DFT results

compound; symmetry; case; theory; result; observed
spinel Mg2GeO4; -; holes; r2SCAN + spin-orbit coupling; "Seebeck coefficient at 900 K (doping 1e+18 per cm³) 889 μV/K; Seebeck coefficient at 900 K (doping 1e+19 per cm³) 690 μV/K; Seebeck coefficient at 900 K (doping 1e+20 per cm³) 492 μV/K; Seebeck coefficient at 900 K (doping 1e+21 per cm³) 296 μV/K"; -
Cu2FeSiS4; Pmn21; -; r²SCAN; specific heat at 300 K 0.520 J/(g K); -
LaCu2ScO2Se2; P4mm; -; r²SCAN; "energy above hull 101 meV/atom; cohesive energy 5.39 eV/atom; density 6.30 g/cm³"; -
ordered GeSe0.875S0.125; P-1; -; r2SCAN+rVV10; "vibrational free energy (50 K) 25 meV/atom; vibrational free energy (100 K) 20 meV/atom; vibrational free energy (200 K) -4 meV/atom; vibrational free energy (298 K) -39 meV/atom; vibrational free energy (600 K) -190 meV/atom; vibrational free energy (1000 K) -449 meV/atom"; -
Y2Ti2O5S2; I4/mmm; T = 600 K; r²SCAN; "median free path (heat carriers) 10 nm; median speed (heat carriers) 3.5 km/s; median lifetime (heat carriers) 2.9 ps"; -
Pb15TiO17; Pmm2; -; r2SCAN+rVV10; "mean on site force constant (Pb) 151 N/m; mean on site force constant (Ti) 425 N/m; mean on site force constant (O) 133 N/m"; -
Zr3WN6; Cmc21; -; r²SCAN; "electronic permittivity 8.71; ionic permittivity 16.7; refractive index 2.95; birefringence 0.197; reflectance below the gap 0.244; electronic polarisability 21.5 Å³ per formula unit"; -
tetragonal BaTiO3; P4mm; O 1s photoelectron line; HSE06; binding energy from the valence band top 526.39 eV; -
HgZnS2; P-4m2; electrons; HSE06 + spin-orbit coupling; "Seebeck coefficient at 900 K (doping 1e+18 per cm³) -394 μV/K; Seebeck coefficient at 900 K (doping 1e+19 per cm³) -206 μV/K; Seebeck coefficient at 900 K (doping 1e+20 per cm³) -73 μV/K"; -
Lu7YO12; I212121; -; r²SCAN; "electronic permittivity 3.86; ionic permittivity 8.81; refractive index 1.96; birefringence 0.002; reflectance below the gap 0.106; electronic polarisability 32.7 Å³ per formula unit"; -
AgIrF7; Pnma; -; r²SCAN; volume 16.1 Å³ per atom; volume = 15.35 Å³/atom (diffraction)
ZnAl4S7; Pmn21; -; r2SCAN+rVV10 and r2SCAN; "elastic constant (C11) 58.7 GPa; elastic constant (C12) 17.5 GPa; elastic constant (C13) 7.2 GPa; elastic constant (C22) 54.4 GPa; elastic constant (C23) 8.2 GPa; elastic constant (C33) 83.6 GPa"; -
Ruddlesden–Popper Ba3Zr2O7; -; electron transport; HSE06 + spin-orbit coupling; "Seebeck coefficient at 600 K (doping 1e+18 per cm³) -552 μV/K; Seebeck coefficient at 600 K (doping 1e+19 per cm³) -354 μV/K; Seebeck coefficient at 600 K (doping 1e+20 per cm³) -166 μV/K; Seebeck coefficient at 600 K (doping 1e+21 per cm³) -63 μV/K"; -
beta-VO(PO4); Pnma; -; r²SCAN; "mean on site force constant (V) 634 N/m; mean on site force constant (P) 942 N/m; mean on site force constant (O) 348 N/m"; -
Nb2Te3; C2/m; at 600 K; r2SCAN+rVV10; "median speed (heat carriers along the worst direction) 0.92 km/s; median lifetime (heat carriers along the worst direction) 4.5 ps"; -
hollandite-type MnO2; -; T = 300 K; r2SCAN+U; "frequency below which heat is carried in 100 nm grains (50%) 167 cm-1; frequency below which heat is carried in 100 nm grains (90%) 333 cm-1"; -